First-principles data

compound & space group & theory & remark & E_form [eV/atom] & experiment \\
\hline
orthorhombic caesium tin iodide (CsSnI₃) & Pnma & SCAN & it relaxed far from the starting structure & -1.01 & - \\
EuB6 & Pm-3m & B3LYP & - & -0.52 & - \\
orthorhombic SrSn₂Se₄ & Fdd2 & DFT-HSE06 & it relaxed far from the starting structure & -0.92 & - \\
tetragonal Ru₂Ge₃ & P4̄c2 & DFT-PBE & - & -0.33 & - \\
hexagonal disodium peroxide (Na₂O₂) & P6̄2m & RPBE & - & -0.94 & formation enthalpy -510.9 kJ/mol (298 K) \\
cubic Pd₂HfIn & Fm3̄m & r²SCAN+D4 & - & -0.74 & - \\
alpha-tricadmium diphosphide & - & AM05 & - & -0.05 & formation enthalpy -27.4 kcal/mol (298 K) \\
hexagonal tricesium arsenide (Cs₃As) & P6₃cm & vdW-DF3-opt2 & - & -0.37 & - \\
jadarite NaLiHSiB₃O₈ & - & MS2 & - & -2.38 & - \\
orthorhombic titanium monoboride (TiB) & Pnma & BEEF-vdW & - & -0.84 & formation enthalpy -160.25 kJ/mol (298 K) \\
orthorhombic dilithium metasilicate (Li₂SiO₃) & Cmc2₁ & vdW-DF-cx & - & -2.60 & formation enthalpy -1648.1 kJ/mol (298 K) \\
monoclinic potassium chlorate(V) & - & DFT (LDA) & - & -1.07 & formation enthalpy -93.5 kcal/mol (monoclinic, 298 K) \\
chalcopyrite zinc tin diphosphide & I4̄2d & DFT-PBEsol & - & -0.18 & formation enthalpy -86.6 kJ/mol \\
orthorhombic CsYHgSe₃ & Cmcm & revTPSS & - & -1.33 & - \\
orthorhombic CsErZnSe₃ & Cmcm & rev-vdW-DF2 & - & -1.44 & - \\
tetragonal manganese distannide (MnSn₂) & I4/mcm & r²SCAN+rVV10 & - & -0.04 & formation enthalpy -27.4 kJ/mol (tetragonal, 298 K) \\
LuRh₂ Laves phase & - & PET-OMATPES (a learned potential that was trained on r²SCAN), at its own relaxed structure and not DFT's & - & -0.82 & - \\
cubic Co₂FeSi & Fm3̄m & revPBE & - & -0.34 & formation enthalpy -154 kJ/mol (powder, 298 K, high-temperature direct synthesis calorimetry) \\
hexagonal tungsten tetraboride (WB₄) & P6₃/mmc & vdW-DF2 & - & -0.13 & - \\
scheelite-type PbWO4 & I41/a & HSEsol & - & -1.91 & formation enthalpy -1121 kJ/mol (298 K, Kubaschewski's thermochemical tables) \\
tetragonal HfAu₂ & I4/mmm & vdW-DF2 & - & -0.49 & - \\
rock-salt thulium monoarsenide & Fm3̄m & revTPSS & - & -1.60 & formation enthalpy -1.58 eV/atom (NaCl structure) \\
Lu2O3 & Ia-3 & DFT (LDA) & - & -3.90 & formation enthalpy -1878.2 kJ/mol (298.15 K) \\
rock-salt scandium(III) nitride & - & revPBE & - & -1.75 & formation enthalpy -313.8 kJ/mol, or -1.626 eV/atom (cubic, 298 K) \\